Computed values

According to rev-vdW-DF2, In$_2$SeS in P$\bar{6}$m2 has a computed band gap of 0.38 eV. According to r2SCAN meta-GGA, Fe2Mn in C2/m (+1.5% uniaxial strain along [010]) has a computed band gap of 0.00 eV. According to HSE06 hybrid DFT, MgHg4Zn3Te8 in P3m1 has a computed band gap of 0.83 eV. At the GGA-PBEsol level, Al$_4$NP$_2$Sb in Pmm2 shows a computed band gap of 0.00 eV. According to HSE06 hybrid DFT, Zn$_4$Pd$_7$NiHf$_4$ in P$\bar{4}$3m has a computed band gap of 0.00 eV. At the PBEsol+DMFT level, Ni$_7$Pt$_5$ in Pmmm shows a computed band gap of 0.00 eV. According to GGA-PBEsol, Al$_3$B$_2$N$_3$As$_2$ in R3m has a computed band gap of 0.00 eV. According to HSE06 hybrid DFT, Co$_3$W in Pm$\bar{3}$n (FM spin arrangement) has a computed band gap of 0.00 eV. At the HSE06 hybrid DFT level, GdScP2 in R-3m shows a computed band gap of 0.00 eV. According to r2SCAN meta-GGA, Sc$_3$Te$_4$ in I$\bar{4}$3d has a computed band gap of 0.00 eV. At the r2SCAN meta-GGA level, SnCa$_2$SiP$_4$ in I$\bar{4}$ (in the Cd$_2$SnSiP$_4$ lattice) shows a computed band gap of 1.84 eV. According to HSE06@PBE, NaCaHfNbO6 in F-43m (on the lattice of NaSrHfNbO6) has a computed band gap of 4.41 eV. At the HSE06 hybrid DFT level, ZnSiO$_3$ in Pnma (in the ZnGeO$_3$ lattice) shows a computed band gap of 4.41 eV. According to HSEsol, Pb$_4$Ni$_3$Pt$_2$ in P3m1 (at p = 6 GPa) has a computed band gap of 0.00 eV. At the r2SCAN0 level, GaNBr in C2/m shows a computed band gap of 4.19 eV. At the MS1 level, MoNbTi$_2$Se$_8$ in Cm shows a computed band gap of 0.00 eV. At the HSE06 hybrid DFT level, NiPtSr$_2$O$_6$ in R$\bar{3}$ ((11$\bar{2}$0) in-plane biaxial strain of -1%) shows a computed band gap of 0.59 eV. Experimentally, AlH3 (R-3c) at ambient pressure has an optical gap of 3.72 eV (powder, UV-vis diffuse reflectance absorption edge). At the GW (G0W0 from PBEsol) level, AlH3 in R-3c (at 20 GPa) shows a computed band gap of 4.34 eV. According to GGA-PBEsol, Bi$_2$SbS$_4$ in Imma (-2% axial strain in the [100] direction) has a computed band gap of 0.00 eV. Experiment gives GeSb4Te7 (amorphous) an optical gap of 0.5 eV (film, optical transmission). According to r2SCAN-L, trigonal GeSb$_4$Te$_7$ (under +6.75% shear between [11$\bar{2}$0] and [1$\bar{1}$00]) (remark: doubtful: so small a gap may close between the k-points) has a computed band gap of 0.06 eV. At the r2SCAN+SOC level, RhLa$_3$Se$_2$ in I4/mmm shows a computed band gap of 0.00 eV. At the PBEsol+DMFT level, V$_6$NO in R$\bar{3}$ shows a computed band gap of 0.00 eV. According to GGA-PBEsol, Al$_4$Hf$_2$Y in I4/mmm ((001) in-plane biaxial strain of +0.8%) has a computed band gap of 0.00 eV. At the MS-PBEl level, WVB$_4$ in Pmmm (+1% axial strain in the [100] direction) shows a computed band gap of 0.00 eV. At the rev-vdW-DF2 level, C10H8Br2F2N2Pd in P-1 (at 0.5 GPa) shows a computed band gap of 2.28 eV. According to GGA-PBEsol, YSc2Pd3 in P4/mmm (at 10 GPa) has a computed band gap of 0.00 eV. At the DSH level, GaO in P4$_1$2$_1$2 shows a computed band gap of 5.88 eV. According to Hartree-Fock, MoNb$_2$O$_8$ in Cmm2 (-2.4% axial strain in the [010] direction) has a computed band gap of 10.69 eV. Measurements on Ar (solid, Fm-3m) at ambient pressure find a band gap of 14.16 eV (4.2 K, exciton absorption series limit). According to HSE06+D3, hcp Ar (at p = 4 GPa) has a computed band gap of 10.87 eV. According to GGA-PBEsol, Ti2Ag in I4/mmm (-2.25% uniaxial strain along [001], other dimensions held) has a computed band gap of 0.00 eV. At the OFR2 level, Ga$_2$Ca$_5$P$_4$ in Cmce (at p = 8 GPa) shows a computed band gap of 0.00 eV. At the PBEsol+D3(BJ) level, C$_7$H$_7$NO$_2$Se$_4$ in P2$_1$/c shows a computed band gap of 1.17 eV.